First-principles data

CdZn2S3 (P3m1), +3% uniaxial strain along [11-20] / r2SCAN / theoretical minimum direct band gap 1.734 eV
β-hafnium molybdate (C2/c, no. 15), (001)-plane biaxial strain: -2% / PBE / theoretical minimum direct band gap 2.899 eV
Sn₂GeSiO₈ (C2, no. 5), uniaxial strain ∥ [100]: +1.5% / HSE06@PBE / theoretical minimum direct band gap 4.465 eV
SrSnZr₂O₆ (Pmm2, no. 25) / HSE06@PBE / theoretical minimum direct band gap 4.252 eV
BaCu₂PBr (I4mm, no. 107) / PBE+D4 (remark: doubtful: the gap is so narrow that the bands may be crossed or inverted) / theoretical minimum direct band gap 0.640 eV
GaBiO₄ (P3₁21, no. 152), (0001)-plane biaxial strain: -1.5% / HSE06@PBE / theoretical minimum direct band gap 2.344 eV
monoclinic hafnium dioxide (P2₁/c, no. 14) / PBE / theoretical minimum direct band gap 4.067 eV; vs observed: smallest direct gap = 5.61 eV (monoclinic, powder, 300 K, diffuse reflectance)
In₃GaSe₄ (P3m1, no. 156), uniaxial strain ∥ [11̄00]: -1% / PBE0@PBE / theoretical minimum direct band gap 1.698 eV
HgZn2S3 (P3m1), -1% biaxial strain in the (0001) plane / r2SCAN / theoretical minimum direct band gap 0.681 eV
Cd₂BeS₃ (P3m1, no. 156) / GW (G0W0@PBE) / theoretical minimum direct band gap 2.586 eV
tetragonal NaNbO3 (P4/mbm), +2% biaxial strain in the (110) plane, other dimensions held / HSE06@PBE / theoretical minimum direct band gap 3.620 eV; vs observed: unstrained NaNbO3 (Pbcm): smallest direct gap = 4.45 eV (295 K, spectroscopic ellipsometry)
HfTi3O8 (Cmmm), +4.5% biaxial strain in the (010) plane / WC / theoretical minimum direct band gap 1.840 eV
BaSrZrSnO₆ (F4̄3m, no. 216), uniaxial strain ∥ [001]: +3% / HSE06@PBE / theoretical minimum direct band gap 5.936 eV
In₃GaSe₃S (P3m1, no. 156), (0001)-plane biaxial strain: +1% / PBE+D3(BJ) / theoretical minimum direct band gap 0.284 eV
Sn₂S₃Se (Imm2, no. 44), uniaxial strain ∥ [100]: -1.2% / vdW-DF / theoretical minimum direct band gap 0.709 eV
rock salt lead(II) selenide (Fm3̄m, no. 225) / GW (G0W0@PBE) / theoretical minimum direct band gap 0.596 eV; vs observed: smallest direct gap = 0.29 eV (rocksalt, 300 K)
Sn₂Ge₂Se₃Te (Pm, no. 6), under +3.38% shear between [010] and [001] / GW (G0W0@PBE) (remark: doubtful: the k-points may have missed a band edge, or a crossing of bands) / theoretical minimum direct band gap 0.971 eV
SrSe₂ (I4/mmm, no. 139), lattice fixed to that of CaSe₂ / PBE+D3 (remark: doubtful: the gap is so narrow that the bands may be crossed or inverted) / theoretical minimum direct band gap 0.316 eV
Ga₂AlBN₄ (Cm, no. 8), at 1.5 GPa / HSE06 / theoretical minimum direct band gap 3.079 eV
Al2AsSb (Pmn21), -1.5% uniaxial strain along [010] / HSE06 / theoretical minimum direct band gap 1.632 eV
Cd4SeS3 (P-43m) / SCAN / theoretical minimum direct band gap 1.292 eV
InGaSe₂ (R3m, no. 160), lattice fixed to that of InGaS₂ / HSE06@PBE / theoretical minimum direct band gap 1.552 eV
AlGa3P3As (Cm) / PBEsol / theoretical minimum direct band gap 1.467 eV
SnGe₄SeTe₄ (Cm, no. 8), (010)-plane biaxial strain: +2% / r2SCAN / theoretical minimum direct band gap 0.683 eV
InGaS₃ (R3c, no. 161), (0001)-plane biaxial strain: +3% / PBE0 / theoretical minimum direct band gap 1.829 eV; vs observed: unstrained InGaS3 (P61): band gap = 2.73 eV (imaging spectroscopic ellipsometry)
Sc3AlO6 (R-3), on the lattice of AlIn3O6 / r2SCAN / theoretical minimum direct band gap 4.557 eV
Hf3ZrS5Se3 (Pm), +4.5% uniaxial strain along [100], other dimensions held / GLLB-SC / theoretical minimum direct band gap 1.400 eV
Na3As-type trisodium phosphide, lattice fixed to that of Na₃As / PBE0 / theoretical minimum direct band gap 1.550 eV
Al6N5P (Cm) / HSE06 / theoretical minimum direct band gap 1.615 eV
PbZn₃Se₂Te₂ (Pm, no. 6) / HSE06 / theoretical minimum direct band gap 1.891 eV
bixbyite indium sesquioxide (Ia3̄, no. 206) / r2SCAN / theoretical minimum direct band gap 1.429 eV; vs observed: band gap = 2.8 eV (cubic)
ScGaN₂ (P3m1, no. 156) / PBE / theoretical minimum direct band gap 2.320 eV